Calculated properties

CsCl-type thallous bromide (space group Pm3̄m, #221) / B3LYP / formation energy from the elements: -0.99 eV per atom [experiment: formation enthalpy = -173.2 kJ/mol (298.15 K)]
YCd₄O₁₀B₃ (space group Cm, #8) / GGA-PBEsol / formation energy from the elements: -2.07 eV per atom
bcc elemental potassium / optB88-vdW / bulk modulus B_0: 4 GPa [experiment: bulk modulus = 3.1 GPa (293 K)]
Rh2VSn (space group I4/mmm) / PBE+D3 / formation energy from the elements: -0.44 eV per atom
dithorium trisulfide (space group Pnma, #62) / B3LYP / theoretical E_g: 0.23 eV
C14 Mn₂Hf / BEEF-vdW (remark: in its own antiferromagnetic order) / net magnetic moment μ: 0.00 μB per atom
oldhamite (calcium monosulfide) / optB88-vdW / formation energy from the elements: -2.39 eV per atom [experiment: formation enthalpy = -482 kJ/mol (cubic)]
TiAl3-type Pd₃Ta / r2SCAN+rVV10, corrected for spin-orbit coupling / formation energy from the elements: -0.49 eV per atom [experiment: formation enthalpy = -144.4 kJ/mol (direct synthesis calorimetry at 1473 K)]
Pb₂Pd (space group I4/mcm, #140) / rVV10 / lattice parameter a: 7.081 angstrom / unit-cell parameter c: 5.992 angstrom [experiment: a = 6.859, c = 5.838 Å]
beta-BiKSe₂, structure relaxed with r2SCAN+rVV10 / DD-r2SCANH with spin-orbit coupling / theoretical minimum direct band gap: 1.69 eV [experiment: BiKSe2 (alloy, Fm-3m): band gap = 0.84 eV (diffuse reflectance)]
alpha-FeP4 (space group P21/c) / MS2 / V/N: 14.4 Å3/atom [experiment: FeP4 (C2221): volume = 14.13 Å³/atom (diffraction)]
cobalt(II) niobate (space group Pbcn, #60) / BLYP / net magnetic moment μ: 0.33 μB per atom
thorium oxide telluride (space group P4/nmm, #129) / vdW-DF3-opt2 / formation energy from the elements: -2.77 eV per atom
NiO (space group Fm-3m) / r2SCAN+D4 / lattice parameter a: 4.153 angstrom [experiment: a = 4.177 Å (rock-salt)]
zircon-type holmium vanadate / vdW-DF-cx / bulk modulus B_0: 143 GPa [experiment: bulk modulus = 143 GPa (powder, high-pressure X-ray diffraction in argon)]
monoclinic GeP (space group C2/m) / r2SCAN+D4 / lattice parameter a: 15.676 angstrom / cell parameter along the b axis: 3.629 angstrom / unit-cell parameter c: 9.355 angstrom / unit-cell angle β: 103.75 ° [experiment: a = 15.195, b = 3.634, c = 9.194 Å (single crystal, single-crystal X-ray diffraction, on the paper's own axes)]